DFT results

* monoclinic Sb2S3 in C2/m: PBE+D3(BJ) mean atomic volume 23.8 Å³/atom; vs measured: Sb2S3 (Pnma): volume 24.37 Å³/atom (diffraction)
* tetragonal LiAlCl4 in P-42c: PET-OMat-S (machine-learned potential) mean atomic volume 28.6 Å³/atom; vs measured: LiAlCl4 (P21/c): volume 24.63 Å³/atom (diffraction)
* hexagonal Y3TiO6 in P-62m: PBEsol mean atomic volume 16.8 Å³/atom
* monoclinic ordered ScGa0.5Al0.5O3 in Cm: PBE mean atomic volume 11.3 Å³/atom
* Sn in Imma, -3% biaxial strain in the (001) plane: GFN1-xTB (tight binding) (remark: doubtful) mean atomic volume 21.3 Å³/atom; vs measured: unstrained Sn (I41/amd): volume 27.06 Å³/atom (298 K, diffraction)
* wurtzite GaP in P63mc: GFN1-xTB (tight binding) mean atomic volume 22.5 Å³/atom; vs measured: GaP (F-43m): volume 20.24 Å³/atom (diffraction)
* hexagonal HfSnSe2Te2 in P-6m2, 3 GPa: PBE+D3(BJ) mean atomic volume 25.0 Å³/atom
* hexagonal ZrWN2 in P-6: AM05 mean atomic volume 11.5 Å³/atom
* cubic Ti3Sb: PET-OMAD-S (machine-learned potential) mean atomic volume 17.1 Å³/atom; vs measured: volume 17.76 Å³/atom (diffraction)
* hexagonal WCrSb2 in P-6m2: MACE-MPA-0 (machine-learned potential) (remark: not the ground state; doubtful: it relaxed to a cell whose proportions differ from the given one's by over 8%) mean atomic volume 19.9 Å³/atom
* Zn5S2Se2Te in R3m, +0.8% biaxial strain in the (0001) plane: PET-OMat-S (machine-learned potential) mean atomic volume 23.6 Å³/atom
* trigonal ordered BaZr0.5Ti0.5Se3 in P-3m1: PBEsol mean atomic volume 25.9 Å³/atom
* orthorhombic TaVO4 in Cmmm, 5 GPa: PBEsol mean atomic volume 10.7 Å³/atom
* orthorhombic Pb4Sn2P2O13 in Imm2: PBEsol mean atomic volume 12.4 Å³/atom
* rhombohedral Hg2NCl in R3m, 2 GPa: PET-MAD-S 1.6 (machine-learned potential) mean atomic volume 22.0 Å³/atom
* MgSiN2 in P-6m2: PBE mean atomic volume 10.0 Å³/atom
* cubic Rb3Bi, +1.5% strain applied along the [111] axis: PBE+D3 mean atomic volume 46.8 Å³/atom
* 2H-GaSb: PBE mean atomic volume 30.0 Å³/atom
* rhombohedral Co3InPbS2 in R-3m, biaxially strained by -1.5% in the (0001) plane: PBEsol mean atomic volume 15.2 Å³/atom
* rhombohedral KSbN2O8 in R-3: PBE mean atomic volume 12.3 Å³/atom
* trigonal ordered Mg0.5Zn0.5O in P3m1: r2SCAN mean atomic volume 11.8 Å³/atom
* monoclinic ordered CoGe0.25Si0.75 in P21: GFN1-xTB (tight binding) mean atomic volume 11.6 Å³/atom
* orthorhombic PtV2Nb2O9 in Cmc21: PBE+U mean atomic volume 11.6 Å³/atom
* LaCrGe3 in P63/mmc, +3% biaxial strain in the (10-10) plane: PET-OMat-S (machine-learned potential) mean atomic volume 20.2 Å³/atom; vs measured: unstrained LaCrGe3 (P63/mmc): volume 19.20 Å³/atom (295 K, diffraction)